Calculated properties

compound  symmetry  case  experimental value  method  calculated minimum vertical band gap [eV]
Si2Br  R-3m  -  -  TASK  2.169
RuGa2  Fddd  under 3 GPa pressure  -  MGGAC  1.128
KHg2AlS4  I222  under 1.5 GPa pressure  -  HSE06 hybrid DFT  2.850
AgAlS2  R-3m  -  AgAlS2 (I-42d): band gap 3.13 eV (single crystal, room-temperature gap)  DFT (PBEsol)  2.189